Bi$_{2}$ScSbTe$_{6}$, substitutional lead on the bismuth site (site 2 of 2) in a sheet, 1 out of 4 by PBEsol -> calculated widest band gap in the vicinity of the Fermi level 0.866 eV, calculated occupied-unoccupied gap 0.000 eV
hafnium titanate [I$\bar{4}$m2, tetragonal], substitutional fluorine on the oxygen site (next to 1 Hf and 2 Ti), 1 out of 20 by TPSS -> calculated widest band gap in the vicinity of the Fermi level 2.783 eV, calculated occupied-unoccupied gap 0.000 eV [experiment: HfTiO4 (orthorhombic, Pbcn): optical gap = 3.42 eV (nanostructure, nanocrystalline sputtered film, allowed indirect transition, optical transmission)]
silicon carbide [P3m1, trigonal] by HSE06 -> calculated widest band gap in the vicinity of the Fermi level 2.724 eV, calculated occupied-unoccupied gap 2.724 eV [experiment: SiC (4H, P63mc): band gap = 3.23 eV (approximate)]
InGaAl2Sb4 [P1] by LDA -> calculated widest band gap in the vicinity of the Fermi level 0.318 eV, calculated occupied-unoccupied gap 0.318 eV
Al$_{3}$GaO$_{6}$ [R3, rhombohedral], substitutional tin on the gallium site, 1 out of 4 by HSE03 -> calculated widest band gap in the vicinity of the Fermi level 4.248 eV, calculated occupied-unoccupied gap 0.851 eV, net spin magnetisation per cell 1 Bohr magnetons, maximum spin magnetic moment on a single atom 0.151 Bohr magnetons [experiment: Al3GaO6 (alloy, R-3c): band gap = 7.88 eV (film, XPS energy-loss onset)]
tetragonal rutile stannic oxide, biaxially strained by +2% in the (001) plane by HSE06@PBE -> calculated widest band gap in the vicinity of the Fermi level 2.550 eV, calculated occupied-unoccupied gap 2.550 eV [experiment: SnO2 (P42/mnm): band gap = 3.5 eV (n-type electrode)]
GST124 [R3m, rhombohedral], substitutional bismuth on the antimony site (site 2 of 2), 1 out of 8 by HSE06@PBE -> calculated widest band gap in the vicinity of the Fermi level 0.431 eV, calculated occupied-unoccupied gap 0.431 eV
aluminum monosulfide, substitutional germanium on the aluminum site in a sheet, 1 out of 18 by r2SCAN -> calculated widest band gap in the vicinity of the Fermi level 2.349 eV, calculated occupied-unoccupied gap 0.000 eV
Sn$_{2}$GeSiO$_{8}$ [C2/m, monoclinic], neutral germanium antisite on the tin site, supercell of 36 atoms by HSE06@PBE -> calculated widest band gap in the vicinity of the Fermi level 3.186 eV, calculated occupied-unoccupied gap 3.186 eV
AlGa$_{3}$As$_{3}$Sb [Pm, monoclinic] by r2SCAN -> calculated widest band gap in the vicinity of the Fermi level 0.260 eV, calculated occupied-unoccupied gap 0.260 eV
MoW$_{3}$S$_{4}$Se$_{4}$ [P$\bar{6}$m2, hexagonal] by rev-vdW-DF2 -> calculated widest band gap in the vicinity of the Fermi level 0.830 eV, calculated occupied-unoccupied gap 0.830 eV
α-TiNBr [Pmmn], S substituting for Br, 12.5% S by revPBE (remark: doubtful: the moment doesn't fit the electron count, so bands are partly filled on this k-mesh) -> calculated widest band gap in the vicinity of the Fermi level 0.709 eV, calculated occupied-unoccupied gap 0.000 eV
triclinic Na2H6SeSO10 [P1], K dopant on a Na site (site 1 of 2), substitution level 1/4 by r2SCAN -> calculated widest band gap in the vicinity of the Fermi level 4.789 eV, calculated occupied-unoccupied gap 4.789 eV
B$_{2}$TaNbO$_{8}$ [I$\bar{4}$m2, tetragonal], neutral tantalum antisite on the niobium site, supercell of 48 atoms by r2SCAN -> calculated widest band gap in the vicinity of the Fermi level 3.327 eV, calculated occupied-unoccupied gap 3.327 eV
MoWS$_{2}$Se$_{2}$ [P$\bar{6}$m2, hexagonal] by PBEsol -> calculated widest band gap in the vicinity of the Fermi level 0.593 eV, calculated occupied-unoccupied gap 0.593 eV [experiment: MoWS2Se2 (alloy, P63/mmc): optical gap = 1.74 eV (nanostructure, UV-Vis absorbance)]
SnGe$_{2}$N$_{4}$ [P2$_{1}$/m, monoclinic] by PBE0 -> calculated widest band gap in the vicinity of the Fermi level 3.319 eV, calculated occupied-unoccupied gap 3.319 eV
InGaAl2O6 [R3] by r²SCAN+rVV10 -> calculated widest band gap in the vicinity of the Fermi level 3.933 eV, calculated occupied-unoccupied gap 3.933 eV
aluminum arsenide [I$\bar{4}$m2, tetragonal], neutral arsenic vacancy, biaxially strained by +1.5% in the (001) plane, cell of 32 atoms by PBE0 -> calculated widest band gap in the vicinity of the Fermi level 1.673 eV, calculated occupied-unoccupied gap 0.000 eV [experiment: undoped AlAs (cubic, F-43m): band gap = 2.16 eV (indirect)]
AlGa$_{4}$Sb$_{5}$ [Cm, monoclinic], neutral aluminum antisite on the gallium site (site 2 of 2), supercell of 30 atoms by vdW-DF-C09 -> calculated widest band gap in the vicinity of the Fermi level 0.326 eV, calculated occupied-unoccupied gap 0.326 eV [experiment: Al0.2Ga0.8Sb (alloy, F-43m): band gap = 0.94 eV (300 K, cast ingot, p-type 8.6e17 to 2.8e18 cm-3, optical)]
InScYN$_{3}$ [C2/m, monoclinic], substitutional germanium on the indium site, with 25% germanium by LDA -> calculated widest band gap in the vicinity of the Fermi level 0.836 eV, calculated occupied-unoccupied gap 0.000 eV
GaAlSr$_{6}$N$_{6}$ [P$\bar{6}$, hexagonal], substitutional carbon on the nitrogen site (next to 1 Ga), 1 out of 12 by r2SCAN -> calculated widest band gap in the vicinity of the Fermi level 0.500 eV, calculated occupied-unoccupied gap 0.500 eV
cesium calcium chloride [Cmmm, orthorhombic], substitutional cadmium on the calcium site, at a (110) biaxial strain of -1.5% (ordered structure's axes), site fraction 1/6 by r2SCAN -> calculated widest band gap in the vicinity of the Fermi level 4.972 eV, calculated occupied-unoccupied gap 4.972 eV
SnMg$_{2}$SiN$_{4}$ [I$\bar{4}$, tetragonal], neutral native nitrogen interstitial, supercell of 32 atoms by HSE06@PBE -> calculated widest band gap in the vicinity of the Fermi level 2.174 eV, calculated occupied-unoccupied gap 2.174 eV, net spin magnetisation per cell 1 Bohr magnetons, maximum spin magnetic moment on a single atom 0.203 Bohr magnetons
silicon dioxide [C2, monoclinic] by HSE06@PBE -> calculated widest band gap in the vicinity of the Fermi level 7.534 eV, calculated occupied-unoccupied gap 7.534 eV [experiment: SiO2 (phase not stated): band gap = 9.0 eV (300 K)]
Ga$_{4}$In$_{2}$P$_{5}$As [Pm, monoclinic] by HSE06@PBE -> calculated widest band gap in the vicinity of the Fermi level 1.548 eV, calculated occupied-unoccupied gap 1.548 eV
wurtzite aluminum nitride, neutral native nitrogen interstitial, biaxially strained by -0.5% in the (0001) plane, cell of 36 atoms by HSE06@PBE -> calculated widest band gap in the vicinity of the Fermi level 1.888 eV, calculated occupied-unoccupied gap 1.765 eV, net spin magnetisation per cell 1 Bohr magnetons, maximum spin magnetic moment on a single atom 0.221 Bohr magnetons [experiment: undoped AlN (2H, P63mc): band gap = 6.2 eV (300 K)]
GeSi$_{2}$ [C2/m, monoclinic], neutral hydrogen in an interstitial position, supercell of 36 atoms by PBEsol -> calculated widest band gap in the vicinity of the Fermi level 0.212 eV, calculated occupied-unoccupied gap 0.000 eV
Ge8SSe7 [Pm] by r²SCAN+rVV10 -> calculated widest band gap in the vicinity of the Fermi level 0.909 eV, calculated occupied-unoccupied gap 0.909 eV
wurtzite lithium chloride, substitutional tellurium on the chlorine site, 1 out of 24 by HSE06 -> calculated widest band gap in the vicinity of the Fermi level 3.517 eV, calculated occupied-unoccupied gap 1.279 eV, net spin magnetisation per cell 1 Bohr magnetons, maximum spin magnetic moment on a single atom 0.465 Bohr magnetons [experiment: undoped LiCl (phase not stated): band gap = 9.4 eV (minimum gap)]
sodium antimonite [C2/c, monoclinic] by HSE06@PBE -> calculated widest band gap in the vicinity of the Fermi level 2.268 eV, calculated occupied-unoccupied gap 2.268 eV
LaYTa2O8 [P2], Cl substituting for O (site 1 of 4), 6.25% Cl by PBE -> calculated widest band gap in the vicinity of the Fermi level 3.193 eV, calculated occupied-unoccupied gap 0.598 eV
B$_{2}$SbAs [P$\bar{4}$m2, tetragonal], neutral arsenic antisite on the boron site, supercell of 32 atoms by HSE06 (remark: doubtful) -> calculated widest band gap in the vicinity of the Fermi level 0.325 eV